First-principles data

Crystal	Symmetry	System	Theory	Remark	Result	experiment
SnGeBi2Te5	R3m, No. 160	+2.4% axial strain along [1-100] at fixed cross-section	HSE06	-	calculated bandgap energy 0.29 eV	-
TiNbCAs	P-6m2, No. 187	-	PET-OMat-S (machine-learned potential)	-	K_0 181 GPa	-
Cu2MgSnS4	I-4, No. 82	-	HSE06	-	calculated E_g (direct) 1.505 eV	Cu2MgSnS4 (I-4): band gap = 1.55 eV (film, optical absorption)
kesterite Cu2ZnGeS4	I-4	+1% biaxial strain in the (100) plane	r2SCAN	-	calculated E_g (direct) 0.984 eV	unstrained Cu2ZnGeS4 (kesterite, I-4): band gap = 1.85 eV (direct)
MgLaScCd	F-43m, No. 216	-1% [100] uniaxial strain	r2SCAN	-	average volume per atom 26.6 Å^3/atom	-
ZnCAs2	R-3m	-	r2SCAN	-	average volume per atom 21.1 Å^3/atom	-
LiTaRuGe	F-43m	on the lattice of LiTaRuSi	PBEsol+DMFT	-	largest screened d-shell local moment in the paramagnetic phase 0.048 μB; highest instantaneous on-site magnetic moment of the d electrons 1.454 μB	-
Ag3NbS4	I-43m	-	MGGAC	-	calculated E_g (direct) 1.610 eV	-
Al2NP	P-4m2, No. 115	-2.4% [100] uniaxial strain	M06-SX	doubtful: the average over energy may be far from the value at the Fermi level itself, and can even change the other way	density of states N(E) averaged over approximately E_F ± 0.2 eV 0.047 states/eV per atom	-
La3InS	Pm-3m, No. 221	-	PBEsol	-	K_0 57 GPa	-
MoNi	Pmma	-	r2SCAN	-	density of states N(E) averaged over approximately E_F ± 0.2 eV 0.846 states/eV per atom	-
ZrPdAuSn	F-43m, No. 216	-	vdW-DF3-opt1	-	minimum optical phonon frequency ω_min at the Γ point (imaginary modes negative) 85.67 cm⁻¹	-
Zr3VN4	Pmm2, No. 25	-	HSE06	-	density of states N(E) averaged over approximately E_F ± 0.2 eV 0.366 states/eV per atom	-
ScAuO2	P63/mmc	+1% biaxial strain in the (0001) plane, other dimensions held	PET-OMat-S (machine-learned potential)	-	energy difference ΔE with respect to the unstrained lattice 2.093 meV per atom; average of the two in-plane principal stresses (tension taken as positive) 2.372 GPa	-
SrLaPt2Ga2	P-3m1, No. 164	-	HSE06	-	average volume per atom 23.5 Å^3/atom	-
Ti2BP	P6_3/mmc, No. 194	-	OFR2	-	density of states N(E) averaged over approximately E_F ± 0.2 eV 0.309 states/eV per atom	-